Simulation summary

Q: What does HSE06@PBE give for AsF5 (space group I4/m)?
A: The calculated band gap Eg is 6.24 eV.

Task: estimate the PBE+D3(BJ) result for trigonal Se (space group #152).
Answer: single-crystal elastic constant C33 98.57 GPa, single-crystal elastic constant C44 37.19 GPa and VRH Poisson's ratio 0.220
When it is measured, the C33 is 74.1 GPa, the C44 is 18.3 GPa (single crystal) and the Poisson's ratio is 0.27.